First-principles data

Formula	Space group	Case	measured	Functional	Remark	Result
ilmenite (FeTiO3)	-	-	ordered moment 4 μB (for Fe, approximate, neutron diffraction)	r2SCAN+U	-	spin moment of Fe 3.42 μB
filled skutterudite LaFe4Sb12	-	-	-	r2SCAN+rVV10	-	elastic constant C33 197 GPa; elastic constant C44 54.8 GPa; elastic constant C66 54.8 GPa
Eu3 Fe5 O12	Ia-3d	-	-	HSE06+D3	-	calculated least direct gap 3.01 eV
normal spinel ZnFe2O4	-	-	-	r2SCAN+rVV10	in its own antiferromagnetic order	net moment 0.00 μB/atom
Cu1 Rb2 S4 V1	Fddd	based on the r²SCAN-rVV10 crystal structure	-	B3LYP	-	calculated band gap 2.69 eV
Mn1 P1 Se3	R-3	-	-	revPBE+D3	D3 may have made this false	energy of formation -0.35 eV/atom
Ca3 Li1 O6 Os1	R-3c	-	-	r2SCAN+rVV10, corrected for spin-orbit coupling	-	energy of formation -2.57 eV/atom
hexagonal Mn3Ge	P63/mmc	-	ordered moment 2 μB (hexagonal, for Mn, neutron diffraction)	B3LYP	-	spin moment of Mn 4.14 μB
antifluorite Li2S	Fm-3m	-	cohesive energy 3.59 eV per atom (heats of formation)	r2SCAN	-	cohesive energy 3.55 eV per atom
Al1 Au2 Hf1	Fm-3m	-	-	HSEsol	-	energy of formation -0.55 eV/atom
Ge2 Na2 Se6 Zn1	I4/mcm	-	a = 7.757, c = 18.734 Å (293 K, diffraction)	r2SCAN0	-	lattice constant a 7.858 Å; lattice constant c 18.821 Å
Mo3 O8 Zn2	P63mc	-	a = 5.784 Å (hexagonal layered Mo3O8 type, powder XRD)	AM05	-	lattice constant a 5.743 Å; lattice constant c 9.948 Å
BaH2	Pnma	-	formation enthalpy -177 kJ/mol, or -0.6115 eV/atom (298 K)	revPBE+D3	-	energy of formation -0.57 eV/atom
zinc-blende AgI	-	-	formation enthalpy -14.91 kcal/mol (zinc blende (γ))	B3LYP	-	energy of formation -0.47 eV/atom
Au1 Ge1 Y1	P63mc	-	volume 20.52 Å³/atom (diffraction)	rVV10	-	volume 21.7 Å³/atom
Eu2 O12 W3	C2/c	-	-	r2SCAN+rVV10	-	cohesive energy 6.46 eV per atom
Eu1 F2	Fm-3m	-	-	B3LYP	-	calculated band gap 2.56 eV
chalcopyrite MnGeAs2	-	-	-	r2SCAN+D3	in its own antiferromagnetic order	net moment 0.00 μB/atom
Cl4 Zr1	P2/c	-	volume 27.82 Å³/atom (diffraction)	revTPSS	it relaxed far from the starting structure	volume 41.4 Å³/atom
L21 Pd2ZrSn	-	-	-	HSE06+D3	-	volume 17.0 Å³/atom
chalcopyrite CdGeP2	I-42d	-	electronic permittivity 9.85 (chalcopyrite)	HSE06	-	electronic permittivity 9.85
2H-SnS2	P-3m1	-	-	PET-MAD (a learned potential that was trained on r2SCAN), at its own relaxed structure and not DFT's	-	volume 23.8 Å³/atom
diamond-cubic Ge	Fd-3m	-	shear modulus 54.5 GPa (isotropic aggregate from single-crystal elastic data), Young's modulus 133 GPa (polycrystal, 298 K), Poisson's ratio 0.207 (isotropic average of measured elastic constants), C11 129.2 GPa (single crystal, 293 K, ultrasonic), C12 47.9 GPa (diamond, single crystal)	LDA	-	isotropic shear modulus 51.3 GPa; isotropic Young's modulus 124 GPa; isotropic Poisson's ratio 0.211; elastic constant C11 122 GPa; elastic constant C12 46.9 GPa; elastic constant C13 46.9 GPa
Ce1 In3	Pm-3m	-	formation enthalpy -47.88 kcal/mol (AuCu3 type, 298 K, DTA)	r2SCAN+D3	-	energy of formation -0.54 eV/atom